Q: What does HSE06@PBE give for the (100) surface of β-Ga2O3 (space group C2/m) (11.9 Å film)?
A: The E_vac − E_CBM is 4.44 eV.
In experiments on it, the electron affinity is 4 eV (single crystal, (100) face, photoemission spectroscopy).

Task: estimate the DFT-PBEsol result for hexagonal trisodium antimonide(0001) surface (slab thickness = 4.8 Å).
Answer: IP 2.79 eV
As measured, Na3Sb (P63/mmc) has an ionisation energy of 3.1 eV (film, effective photoemission threshold of photocathode).

Task: estimate the DFT-r2SCAN result for CdTe3Zn2 (space group P3m1, No. 156).
Answer: lattice parameter a 4.418 Å and length of lattice vector c 10.90 Å

Task: estimate the DFT-PBEsol result for a neutral Ti vacancy (next to 8 Si and 4 Ti) in NbTi3Si4 (space group Pmmm) (32-atom cell, from the pure elements).
Answer: ΔEf 1.87 eV

Task: estimate the DFT-PBEsol result for InN2Sc (space group P3m1, No. 156).
Answer: lattice parameter a 3.536 Å, length of lattice vector c 5.460 Å, mass density 5.274 g/cc, average nearest-neighbor distance 2.111 Å and shortest interatomic contact 2.094 Å

Task: estimate the Stillinger-Weber (force field) result for a nanosheet of Mo2SSeTe2 (remark: doubtful: the cell and its end members may not have kept one structure).
Answer: E_mix (reference: MoSTe and MoSeTe sheets of the same type) 0.628 meV per atom

Task: estimate the DFT-PBE result for the (11-20) surface of Pb5S4Te (space group R-3m) (8.6 Å film).
Answer: IP 4.68 eV

Q: What does DFT-PBEsol give for PtSn4(001) surface (space group Ccce, No. 68) (slab thickness = 9.6 Å)?
A: The N(E) within ~0.2 eV of EF is 0.567 states/eV per atom.

Q: What does DFT-r2SCAN give for Ge substituting for Al (next to 9 Al and 3 Cu) in Cu4Al3 (space group R-3m) (16.7% Ge)?
A: The N(E) within ~0.4 eV of EF is 0.299 states/eV per atom.

Q: What does DFT-PBEsol give for neutral antisite Pd on the Si sublattice (site 2 of 2) in Pd2Si (dipalladium silicide) (space group P31m, No. 157) (supercell size: 27 atoms)?
A: The N(E) within ~0.4 eV of EF is 0.406 states/eV per atom.

Task: estimate the DFT-PBE result for a neutral Hf-site vacancy (site 2 of 2) in Hf3O8Zr (space group P-42m, No. 111) (supercell size: 24 atoms).
Answer: total magnetic moment per cell 4 Bohr magnetons and maximum atom-resolved spin moment 0.801 Bohr magnetons

Q: What does DFT-PBEsol give for Ir at the Pt position in BPt2 (space group P63/mmc, No. 194) (Ir doping level: 25%)?
A: The N(E) within ~0.4 eV of EF is 0.478 states/eV per atom.

Q: What does DFT-PBEsol give for CN2Ti2V(010) surface (space group Immm, No. 71) (slab thickness = 4.2 Å)?
A: The average nearest-neighbor distance is 2.001 Å, the distance between the top and bottom atomic planes of the slab is 2.283 Å and the shortest interatomic contact is 1.963 Å.

Q: What does DFT-PBE give for a neutral Ni-site vacancy in CoNi2Si6 (space group P-3m1, No. 164) (36-atom cell, chemical potentials of the pure elements)?
A: The ΔEf is 2.45 eV.

Task: estimate the PBE+rVV10L result for a (100) film of Fe4Ni (about 12 Å thick ({211} on the underlying cubic axes)).
Answer: N(E) within ~0.2 eV of EF 1.085 states/eV per atom, spin polarization ratio near the Fermi energy -44.25 % and maximum atom-resolved spin moment 2.791 Bohr magnetons

Task: estimate the SevenNet-0 (machine-learned potential) result for Al at the Sn position in GeO4Sn (space group P-421m, No. 113) (1 in every 4 substituted).
Answer: energy of substitution -2.09 eV

Task: estimate the HSE06+D4 result for a (101) slab of ZnGa2S4 (zinc gallium sulfide) (space group I-42m, No. 121) (slab thickness = 4.6 Å).
Answer: calculated minimum direct energy gap 3.158 eV

Q: What does DFT-PBE give for B1 sodium bromide(110) surface (slab thickness = 12.6 Å) (remark: doubtful: it includes the strain energy of another functional's geometry)?
A: The surface energy γ is 0.25 J/m^2.
Experimentally, NaBr (Fm-3m) has a surface energy of 0.178 J/m² ((001) face, extrapolated to 0 K, cleavage or contact angle).

Task: estimate the revPBE+D3(BJ) result for a nanosheet of AgCuI2 (space group P21/m, No. 11) (thickness of 2 layers).
Answer: IP 4.76 eV

Task: estimate the DFT-PBEsol result for a neutral C-site vacancy (4-fold site) in Al3C3In (space group P-6m2, No. 187) (supercell size: 28 atoms).
Answer: N(E) within ~0.4 eV of EF 0.191 states/eV per atom

Q: What does DFT-PBEsol give for Pt2SiGe (space group Pmc21)?
A: The N(E) within ~0.4 eV of EF is 0.252 states/eV per atom and the excess enthalpy over a mechanical mixture of Pnma PtSi and Pnma PtGe is 14.10 meV per atom.

Task: estimate the DFT-PBE result for CGeO8Si2 (space group P3, No. 143) (remark: doubtful: the cell and its end members may not have kept one structure).
Answer: excess enthalpy over a mechanical mixture of P321 GeSiO4 and P321 CSiO4 -64.72 meV per atom

Q: What does PBE+D3(BJ) give for a sheet of Hf3SeS5 (space group P31m) (2 layers)?
A: The cleaving energy is 0.41 J/m^2.

Q: What does DFT-PBE give for a sheet of WMoS3Te (remark: doubtful)?
A: The E_vac − E_CBM is 4.37 eV.

Q: What does DFT (LDA) give for β-tungsten diphosphide(010) surface (slab thickness = 22.3 Å)?
A: The calculated bandgap is 0.00 eV.
In the lab, bulk WP2 (Cmc21) shows a band gap of 0 eV (a metal, no gap).

Task: estimate the DFT-PBE result for a (111) film of Ag2O (about 11 Å thick, with Se for the outermost O).
Answer: calculated bandgap 0.67 eV

Q: What does AM05 give for AlCoRh(11-20) surface (space group P3m1, No. 156) (slab thickness = 4.0 Å)?
A: The surface energy γ is 2.42 J/m^2.

Task: estimate the PBE+D3(BJ) result for a sheet of Sb2SeTe2 (space group R3m) (3 layers) (remark: doubtful).
Answer: E_vac − E_CBM 4.90 eV

Q: What does DFT-r2SCAN give for NbZn2Zr(010) surface (space group Amm2, No. 38) (slab thickness = 7.9 Å)?
A: The work function is 3.48 eV.

Task: estimate the DFT-PBE result for AlO4ScZn(11-20) surface (space group R3m, No. 160) (slab thickness = 6.4 Å).
Answer: E_vac − E_CBM 2.48 eV

Q: What does DFT-PBEsol give for the (11-20) surface of CdZnNCl (space group R3m) (6.9 Å film)?
A: The IP is 5.12 eV.

Task: estimate the DFT-r2SCAN result for CaP2Zn2(11-20) surface (space group P-3m1, No. 164) (slab thickness = 6.0 Å).
Answer: calculated minimum direct energy gap 1.225 eV